First-principles data

When HfTiFe2H2 (space group Amm2) ((001)-plane biaxial strain: -0.8%) is calculated with DFT (PBE) (remark: doubtful), the magnetic moment is 0.1 μB per atom. We ran hybrid DFT (HSE06) on BaSrTiZrO6 (space group F-43m) (-2.4% biaxial strain in the (001) plane) and found that its computed smallest valence-to-conduction band gap at the same k-point is 3.954 eV. We ran DFT (PBE) on In2YAlN4 (space group Pm) and found that its atomic volume is 15 Å3/atom. When NbRuO4 (space group Cmmm) ((010)-plane biaxial strain: +1%) is calculated with PET-MAD-S 1.6 (machine-learned potential), the strain energy per atom is 4.106 meV/atom and the mean in-plane stress σ_∥ (positive = tensile) is 5.729 GPa. We ran SevenNet-0 (machine-learned potential) on CuPb3Se2Te2 (space group Pm) and found that its atomic volume is 31 Å3/atom. When MnFePtNi9 (space group Amm2) (under uniaxial strain of +4.5% in the [100] direction) is calculated with DFT (PBEsol), the near-Fermi-level density of states (DOS, window half-width ≈ 0.4 eV) is 1.145 states/eV per atom, the spin polarization P close to the Fermi level is -41.48 %, the maximum spin magnetic moment on a single atom is 3.161 Bohr magnetons and the strain energy per atom is 11.33 meV/atom. As measured, unstrained LaAlO3 (R-3c) has a band gap of 5.6 eV (single crystal, optical measurement). When cubic LaAlO3 (space group Pm-3m) (+3% uniaxial strain along [110]) is calculated with GW (G0W0@PBE), the computed smallest valence-to-conduction band gap at the same k-point is 4.453 eV. When Pt6GeSi2 (space group P-62m) ((0001)-plane biaxial strain: +2%) is calculated with DFT (r2SCAN), the near-Fermi-level density of states (DOS, window half-width ≈ 0.2 eV) is 0.193 states/eV per atom.